Simulation summary

rhombohedral Mg₂Pd₃In intermetallic (R3̄m) was studied in r2SCAN, where its mean atomic volume equals 18.1 A^3/atom.
Ca2ThS4 (Cmmm) (-3% uniaxial strain along [001]) was studied in LDA, where its mean atomic volume equals 25.3 A^3/atom.
rhombohedral Al2 B1 In1 P4 (R3m) (at a pressure of 4 GPa) was studied in PBEsol, where its mean atomic volume equals 18.5 A^3/atom.
Within AM05, SrPtAs (P-6m2) is found to have a mean atomic volume of 23.2 A^3/atom.
Within LDA, trigonal Br1 K1 O6 Pd1 (P312) is found to have a mean atomic volume of 13.7 A^3/atom.
Within LDA, hexagonal C1 Si1 (P6̄m2) (at a pressure of 4 GPa) is found to have a mean atomic volume of 12.0 A^3/atom. In experiments on C1 Si1 (R3m) at ambient pressure, the volume is 10.35 Å³/atom (diffraction).
monoclinic Br1 Cl3 K1 Rb1 Tl2 (Pm) was studied in PET-OMAD-S (machine-learned potential), where its mean atomic volume equals 33.3 A^3/atom.
Within optB88-vdW, Co2FeAl (Fm-3m) (+0.75% uniaxial strain along [111]) is found to have a mean atomic volume of 11.5 A^3/atom.
Within rVV10, cubic titanium tantalum germanide Ti₂TaGe (Fm3̄m) is found to have a mean atomic volume of 16.4 A^3/atom.
Within r2SCAN+D3(BJ), K2MgH3F (Immm) (+2% biaxial strain in the (001) plane) is found to have a mean atomic volume of 15.6 A^3/atom.
Within r2SCAN, tetragonal calcium rhodium germanide CaRhGe₃ (I4mm) is found to have a mean atomic volume of 19.3 A^3/atom.
wurtzite GaP (P63mc) was studied in MS1, where its mean atomic volume equals 20.6 A^3/atom. Experimentally, GaP (F-43m) has a volume of 20.24 Å³/atom (diffraction).